We ran PBE+U on Zn2CoK2O4 (space group C2/c, No. 15) and found that its E_f is -1.60 eV per atom.
When AlScO3 (space group R32, No. 155) (+0.75% equibiaxial strain in (10-10)) is calculated with DFT (LDA), the strain energy per atom is 1.311 meV per atom and the average in-plane normal stress (+ tensile, − compressive) is 2.839 GPa.
We ran DFT (r2SCAN) on TiCa3CAs2 (space group P-6m2, No. 187) (at 1 GPa) (remark: not the ground state) and found that its density of states within about 0.2 eV of the Fermi energy is 0.500 states/eV per atom, its DOS spin polarization near EF is 12.02 % and its maximum local spin moment is 0.619 μB.
When MoTi2N3 (space group Immm, No. 71) is calculated with LAK, the density of states within about 0.2 eV of the Fermi energy is 0.413 states/eV per atom.
We ran PET-OMat-S+D3(BJ) (machine-learned potential) on zinc-blende CdTe (space group F-43m) (+2.4% uniaxial strain along [001]) and found that its frequency of the lowest Γ-point optical mode (negative values denote imaginary frequencies) is 138.6 1/cm.
When SiO2 (space group C2, No. 5) (-0.75% equibiaxial strain in (001)) is calculated with DFT (PBE), the average volume per atom is 17.3 Å³/atom. Experimentally, unstrained SiO2 (P3221) has a volume of 12.55 Å³/atom (diffraction).
We ran DFT (PBEsol) on Ru3Ir (space group P-3m1) (+1% biaxial strain in the (11-20) plane) and found that its density of states within about 0.2 eV of the Fermi energy is 0.833 states/eV per atom, its strain energy per atom is 6.124 meV per atom and its average in-plane normal stress (+ tensile, − compressive) is 7.337 GPa.
When spinel Cr2CdS4 (ferromagnetic configuration) is calculated with LAK, the maximum local spin moment is 3.036 μB. As measured, Cr2CdS4 (normal cubic spinel, Fd-3m) has an ordered moment of 3 μB (single crystal, for Cr, 2 K, SQUID magnetometry).
We ran DFT (PBEsol) on Zn4SiS6 (space group Cc) and found that its unit-cell parameter a is 11.57 Å, its unit cell dimension b is 6.701 Å, its c lattice constant is 11.55 Å, its ρ is 3.791 g/cm^3, its ⟨dNN⟩ is 2.237 Å and its interaxial angle β in the conventional cell is 109.5 °.
When CuSrSb (space group P6_3/mmc, No. 194) (+3% equibiaxial strain in (0001)) is calculated with DFT (r2SCAN), the computed lowest direct bandgap is 0.757 eV.
We ran DFT (PBE) on Na3ClI2 (space group P-3m1) and found that its bulk modulus B is 18 GPa.
We ran r2SCAN+rVV10 on CdPbSe2 (space group Cm, No. 8) and found that its computed lowest direct bandgap is 1.520 eV.
We ran rSCAN on L10 ZnNi (-2.4% biaxial strain in (001), no Poisson relaxation) and found that its density of states within about 0.2 eV of the Fermi energy is 0.278 states/eV per atom and its average Fermi velocity is 8.136 10⁵ m/s.
We ran DFT (PBEsol) on CrCa2O4 (space group I4/mmm, No. 139) and found that its net spin moment is 0.28 Bohr magnetons per atom.
When GaInScN3 (space group C2/m, No. 12) is calculated with r2SCAN+rVV10+SOC (remark: doubtful: it includes the strain energy of another functional's geometry), the E_f is -0.78 eV per atom.
We ran GW (G0W0@LDA) on KF (space group Fm-3m) (-2% uniaxial strain along [001]) and found that its computed lowest direct bandgap is 10.24 eV. As measured, unstrained KF (Fm-3m) has a band gap of 10.9 eV.
When buetschliite (CaK2C2O6) is calculated with HSE06@PBE, the computed band gap is 6.15 eV.
We ran PET-OMat-S (machine-learned potential) on Ti2Mo2C3 (space group R3m) (+2% biaxial strain in the (0001) plane) and found that its strain energy per atom is 12.42 meV per atom and its average in-plane normal stress (+ tensile, − compressive) is 8.302 GPa.
We ran r2SCAN+rVV10 on AlRu2Mn (space group I4/mmm, No. 139) and found that its net spin moment is 0.00 Bohr magnetons per atom.
We ran RPBE on Nb2PAs (space group P-6m2, No. 187) and found that its density of states within about 0.2 eV of the Fermi energy is 0.413 states/eV per atom and its average Fermi velocity is 3.040 10⁵ m/s.
We ran DFT (PBE) on Nb2SrLi2Se7 (space group I4/mmm, No. 139) and found that its density of states within about 0.4 eV of the Fermi energy is 0.350 states/eV per atom.
When WTaN2 (space group P-6, No. 174) is calculated with DFT (PBEsol), the E_f is -0.78 eV per atom.
We ran DFT (PBEsol) on TiZrBa2O6 (space group P4/mmm, No. 123) (+3% biaxial strain in (001), no Poisson relaxation) and found that its average in-plane normal stress (+ tensile, − compressive) is 10.24 GPa.
When Zr3Fe4Sb2 (space group P-62m) (+3% uniaxial strain along [11-20]) is calculated with MACE-MPA-0 (machine-learned potential), the average volume per atom is 18.0 Å³/atom.